At the DFT-PBE level, neutral oxygen at an interstitial site (O_i) in WMoSeTe3 [P3m1] (24-atom supercell, elemental reference states) (remark: doubtful: it includes the strain energy of another functional's geometry) shows an energy of formation of 1.2 eV.
In experiments on AlN (hexagonal, P63mc), the band gap is 5.9 eV (293 K). At the DFT (r2SCAN) level, rocksalt aluminium nitride shows a theoretical Eg of 5.4 eV.
According to DFT (r2SCAN), Ni2TlS2 [I4/mmm] has a mean density of states in a window of roughly ±0.2 eV centred on EF of 0.885 states/eV per atom.
In the lab, bulk As2S3 (monoclinic, P21/c) shows a band gap of 2.5 eV. At the HSE06@PBE level, a free-standing 2D crystal of As2S3 (arsenious sulfide) [P-1] (2 monolayers) shows a theoretical Eg of 2.8 eV.
According to HSE06@PBE, Li2TaSbO6 [R-3] has a theoretical Eg of 5.0 eV.
At the HSE06@PBE level, an Al5PAs4(100) slab [Imm2] (film thickness 4.0 Å) shows a theoretical Eg of 2.7 eV.
According to DFT-PBE, Se substituting for As in B6As [R-3m] (1 in 4) (remark: doubtful) has a cell spin magnetic moment of 0.220 μ_B and a maximum site-projected spin moment of 0.066 μ_B.
At the DFT (LDA) level, CaNi2As2 [I4/mmm] shows a mean density of states in a window of roughly ±0.2 eV centred on EF of 0.475 states/eV per atom.
At the DFT-PBE level, a (110)-oriented surface of Mo (molybdenum) (film thickness 17.9 Å) shows a mean nearest-neighbour (NN) spacing of 2.692 Å, a slab thickness between the outermost nuclei of 15.46 Å and a shortest nearest-neighbor distance of 2.650 Å.
In experiments on bulk RuGe (B20 cubic, P213), the band gap is 0.15 eV (ceramic, electrical resistivity). At the DFT (LDA) level, the (001) surface of B20 RuGe [P213] (4.9 Å film) shows a theoretical Eg of 0.0 eV.
According to SevenNet-0+D3(BJ) (machine-learned potential), a Sr2ZrTiO6(100) slab [I4/m] (film thickness 11.2 Å) has a surface energy of 1.3 J/m².
At the DFT-PBEsol level, TiNiGeV [Pmn21] shows an E_form of -0.4 eV/atom.
At the revPBE level, the (100) surface of CoCuO4 [Cmmm] (9.1 Å film) (remark: doubtful) shows a WF of 7.1 eV.
According to DFT (LDA), a Ca2AgSi(010) slab [Amm2] (film thickness 7.8 Å) (remark: doubtful: it includes the strain energy of another functional's geometry) has a surface energy of 0.9 J/m².
At the WC level, a free-standing 2D crystal of Si3H shows an EA of 3.8 eV.
At the DFT (LDA) level, Al4AsP3 [Pm] shows an E_form of -0.3 eV/atom.
At the MEAM (force field) level, a PdNi(100) slab [C2/m] (film thickness 4.3 Å) shows a surface energy of 1.5 J/m².
According to revPBE, the (100) surface of RhCuAl4 [I422] (12.0 Å film) has a mean density of states in a window of roughly ±0.2 eV centred on EF of 0.432 states/eV per atom.
According to DFT (r2SCAN), Cd3Ag2Hg10Te15 [P1] (far pair) (remark: doubtful) has a pair interaction energy (negative = attractive) of 0.083 eV.
At the DFT-PBEsol level, NbWAl6 [P4/mmm] shows a mean density of states in a window of roughly ±0.4 eV centred on EF of 0.436 states/eV per atom, a Hill shear modulus of 90.74 GPa, a Hill Young's modulus EH of 224.7 GPa, a C11 of 216.5 GPa, a C12 of 142.0 GPa and a C13 of 70.72 GPa.
At the DFT-PBEsol level, a neutral lithium-on-lead antisite defect (LiPb) in Li3Pb [Fm-3m] (calculated in a cell of 32 atoms) shows a mean density of states in a window of roughly ±0.4 eV centred on EF of 0.311 states/eV per atom.
At the DFT-PBE level, a neutral tungsten-on-niobium antisite defect (WNb) in NbW2CrP2 [P4mm] (calculated in a cell of 24 atoms) shows a mean density of states in a window of roughly ±0.4 eV centred on EF of 0.571 states/eV per atom.
At the PBE+D3(BJ) level, chlorine on the selenium site (ClSe) (site 2 of 3) in W2SSe3 [C2/m] (dopant: Cl, 16.7%) (remark: doubtful) shows a cell spin magnetic moment of 0.085 μ_B and a maximum site-projected spin moment of 0.041 μ_B.
In experiments on Ag2Se (P212121), the volume is 19.80 Å³/atom (diffraction). At the DFT-PBE level, beta-disilver selenide shows an average volume per atom of 21 A^3/atom.
At the HSE03 level, a neutral Sn vacancy (site 3 of 3) in Hf2ZrSn3N8 [P1] (28-atom cell) shows a theoretical E_LUMO − E_HOMO of 0.588 eV, a cell spin magnetic moment of 4 μ_B and a maximum site-projected spin moment of 0.626 μ_B.
As measured, KCo2In9 (P6/mmm) has a = 8.791, c = 4.236 Å (293 K, diffraction). According to DFT-PBEsol, KCo2In9 [P6/mmm] has a cell length a of 8.712 Å and a lattice parameter c of 4.190 Å.
According to DFT (LDA), a ScGaO3(001) slab [Pnma] (film thickness 10.0 Å) has an ionisation energy of 6.8 eV.
According to PBEsol+U, SrPbHfTiO6 [Pmm2] (remark: doubtful) has an average electron effective mass of 0.84 m₀.
At the r2SCAN+D4 level, MgCdHg3S5 [Imm2] shows a theoretical Eg of 0.8 eV.
At the DFT-PBEsol level, indium on the lead site (InPb) in B1 lead monotelluride (substituted fraction x = 1/16) shows a cell length a of 6.431 Å, a ⟨d⟩ from the doped site to its 6 NNs of 3.162 Å and a change in average atomic volume of -0.672 %.
According to DFT-PBE, Al substituting for Ti in TiGeO4 [Pnc2] (1 in 4) has a ΔE_sub of 2.6 eV.
According to DFT-PBEsol, the neutral silicon vacancy (VSi) (site 2 of 2) in Ge3Si [P3m1] (supercell of 32 atoms, under silicon-rich conditions) has an energy of formation of 2.1 eV.